First-principles data

SCAN gives PdAuSn in F-43m a mean atomic volume of 20.4 Å³/atom.
DFT-PBEsol predicts that PuSb in P4/mmm has a mean atomic volume of 25.0 Å³/atom. Experiment gives PuSb (Fm-3m) a volume of 30.15 Å³/atom (diffraction).
optB88-vdW predicts that Hf2RePt in P4/mmm has a mean atomic volume of 17.9 Å³/atom.
SevenNet-l3i5 (machine-learned potential) predicts that Au7Ni2 in P-31m has a mean atomic volume of 17.0 Å³/atom.
PET-OMAD-S+D3(BJ) (machine-learned potential) predicts that C2H6Br5SeTa in Cmc21 has a mean atomic volume of 18.0 Å³/atom.
DFT-PBEsol gives CdMg4Se2Te3 in C2/m (at a pressure of 1.5 GPa) a mean atomic volume of 23.4 Å³/atom.
CHGNet 0.3.0 (machine-learned potential) gives KF in Fm-3m a mean atomic volume of 20.5 Å³/atom. In the lab, it shows a volume of 19.11 Å³/atom (diffraction).
HSE06+D3 gives CTe2 in P42/mnm a mean atomic volume of 40.3 Å³/atom.
DFT-PBEsol predicts that AlWTiHf2N5 in Imm2 (+1% uniaxial strain along [010]) has a mean atomic volume of 10.2 Å³/atom.
PET-MAD-S 1.6 (machine-learned potential) predicts that BaNiPb2 in Cmcm (uniaxially strained by +1% along [100]) has a mean atomic volume of 28.5 Å³/atom.
DFT-r2SCAN gives FePd8 in I4/mmm (ferromagnetic) a mean atomic volume of 14.7 Å³/atom.
BEEF-vdW predicts that NbRu2Ni in P4/mmm has a mean atomic volume of 14.1 Å³/atom.